Computed values

Q: What does LDA give for AlGa5N6 (P3m1)?
A: The formation energy is -0.98 eV per atom.

Q: What does PBE+D3(BJ) give for ordered Hf<sub>0.5</sub>Zr<sub>0.5</sub>Cl<sub>3</sub> (P312) (pressure: 4.5 GPa)?
A: The change in volume is -11.68 %.

Task: estimate the r2SCAN result for InGaAsSb (Pm).
Answer: volume 28.8 Å³ per atom

As measured, Si0.75Ge0.25 (diamond-type random alloy, Fd-3m) has a highest zone-centre phonon of 502 cm⁻¹ (film, 300 K, Raman scattering).
Q: What does Tersoff (force field) give for GeSi3 (R3m) (+2% biaxial strain in the (0001) plane, other dimensions held) (remark: without LO-TO splitting)?
A: The highest zone-center phonon frequency is 492 cm⁻¹.

Q: What does PET-OMat-S (machine-learned potential) give for Al<sub>3</sub>AsSb<sub>2</sub> (Imm2) ((001) plane strained biaxially by +2.4%, remaining dimensions unchanged)?
A: The lowest optical phonon at the zone centre (negative if imaginary) is 69.89 cm⁻¹.

Q: What does MACE-MPA-0 (machine-learned potential) give for Ni<sub>2</sub>CuAl<sub>3</sub> (P4mm) (+2.4% uniaxial deformation along [001])?
A: The energy relative to the unstrained cell is 2.477 meV/atom and the uniaxial stress, positive in tension is 2.472 GPa.

Q: What does PBEsol give for RbYOTe (Pmm2) ((001) plane strained biaxially by -2.25%, remaining dimensions unchanged)?
A: The mean distance to the nearest neighbour is 2.502 Å, the shortest distance from Y to its first shell of neighbours is 2.122 Å and the longest distance from Y to its first shell of neighbours is 2.122 Å.

Q: What does r2SCAN give for Ca<sub>4</sub>HfN<sub>4</sub> (P-1) (-2% equibiaxial strain in (100))?
A: The lattice constant a is 6.152 Å, the lattice constant b is 5.987 Å, the lattice constant c is 9.082 Å, the density is 4.421 g/cm³, the mean distance to the nearest neighbour is 2.210 Å and the shortest distance from N to its first shell of neighbours is 2.029 Å.

Task: estimate the PBEsol result for TiTaVSi<sub>6</sub> (P2) ((100) plane strained biaxially by +2%, remaining dimensions unchanged).
Answer: density of states within about 0.2 eV of the Fermi level 0.318 states/eV per atom, energy relative to the unstrained cell 15.25 meV/atom and mean in-plane stress, positive in tension 8.744 GPa

As measured, Ni (Fm-3m) has an ordered moment of 0.62 μB (for Ni, neutron scattering).
Task: estimate the PBEsol result for Ni (I4/mmm).
Answer: density of states within about 0.2 eV of the Fermi level 1.392 states/eV per atom, mean Fermi velocity 3.231 10⁵ m/s, spin polarisation near the Fermi level -66.97 % and largest spin moment on one atom 0.630 μB

Task: estimate the MACE-MPA-0 (machine-learned potential) result for Al<sub>3</sub>NAs<sub>2</sub> (P3m1).
Answer: formation energy -0.48 eV per atom

Q: What does SevenNet-l3i5+D3(BJ) (machine-learned potential) give for Sr<sub>2</sub>TiN<sub>2</sub>Br<sub>2</sub> (I4/mmm) (pressure: 15 GPa)?
A: The volume is 16.6 Å³ per atom.

Q: What does mBJ give for Ni<sub>4</sub>TiGeO<sub>8</sub> (F-43m) (remark: not the ground state)?
A: The largest spin moment on one atom is 1.762 μB.

Q: What does PBEsol give for Ge3Si7 (R3m) (+1.6% biaxial strain in the (010) plane)?
A: The volume is 21.4 Å³ per atom.

Task: estimate the PBE result for NbRu (Pm-3m) (fixed HfRu cell) (remark: without LO-TO splitting).
Answer: highest zone-center phonon frequency 77 cm⁻¹

Task: estimate the r2SCAN result for ordered Ga<sub>0.5</sub>Al<sub>0.5</sub>As (P3m1).
Answer: volume 22.8 Å³ per atom

Task: estimate the PBE+D3(BJ) result for ordered In<sub>2</sub>Te<sub>2.5</sub>S<sub>0.5</sub> (Cm).
Answer: mean electron effective mass 0.11 electron masses

When unstrained Ta3N5 (Cmcm) is measured, the volume is 12.82 Å³/atom (diffraction).
Q: What does PET-OMat-S (machine-learned potential) give for Ta<sub>3</sub>N<sub>5</sub> (Cmcm) (-0.8% equibiaxial strain in (001))?
A: The volume is 12.9 Å³ per atom.

Q: What does PBEsol give for MnFeNi6 (P4/mmm)?
A: The formation energy is -0.10 eV per atom.

Task: estimate the PBE+D3(BJ) result for SnSbCl (P3m1) (pressure: 4 GPa).
Answer: change in volume -9.682 %

Task: estimate the PBE result for SrPbTi2O6 (I4mm).
Answer: shear modulus (Hill average) 42.56 GPa, Young's modulus (Hill average) 106.8 GPa, elastic constant C11 271.8 GPa, elastic constant C12 72.17 GPa and elastic constant C13 69.25 GPa

Q: What does MACE-MPA-0+D3(BJ) (machine-learned potential) give for Zn<sub>6</sub>S<sub>3</sub>SeTe<sub>2</sub> (P3m1) (+0.8% equibiaxial strain in (0001))?
A: The volume is 23.1 Å³ per atom.

Q: What does HSE06@PBE give for W<sub>2</sub>MoO<sub>9</sub> (Cmmm)?
A: The calculated smallest direct gap is 2.600 eV.

Task: estimate the r2SCAN result for Sc<sub>3</sub>Tl (Pm-3m).
Answer: volume 23.1 Å³ per atom

Task: estimate the PBEsol result for Y<sub>6</sub>ScGaN<sub>8</sub> (P2/m) (-1.2% equibiaxial strain in (001)).
Answer: volume 13.1 Å³ per atom

Task: estimate the PBE+D3(BJ) result for CdSnMgO<sub>3</sub> (P4mm).
Answer: formation energy -1.50 eV per atom

Q: What does PBEsol give for Sc3GaAl2N6 (Amm2) (+1.2% biaxial strain in the (100) plane) (remark: doubtful)?
A: The mean electron effective mass is 0.63 electron masses.

Task: estimate the LDA result for Hf2ZrS6 (C2/m) (-0.5% biaxial strain in the (001) plane) (remark: doubtful).
Answer: mean electron effective mass 0.51 electron masses

Q: What does PBE give for half-Heusler TaFeSb?
A: The mean electron effective mass is 0.35 electron masses.

Q: What does BLYP give for HfWN<sub>2</sub> (P-3m1)?
A: The density of states within about 0.2 eV of the Fermi level is 0.217 states/eV per atom and the mean Fermi velocity is 4.271 10⁵ m/s.

Q: What does PBE+D3(BJ) give for VSSe (P-6m2)?
A: The lattice constant a is 3.216 Å, the lattice constant c is 11.90 Å, the density is 5.049 g/cm³, the mean distance to the nearest neighbour is 2.413 Å, the shortest distance from S to its first shell of neighbours is 2.363 Å and the longest distance from S to its first shell of neighbours is 2.363 Å.

Experimentally, unstrained Cr2Se3 (R-3) has an ordered moment of 2.6 μB (for Cr, 6.5 K, quoted from the magnetic structure study of Adachi et al.).
Task: estimate the HSE06 result for Cr<sub>2</sub>Se<sub>3</sub> (R-3) ([0001] axis strained by +2.25%, remaining dimensions unchanged).
Answer: largest spin moment on one atom 3.082 μB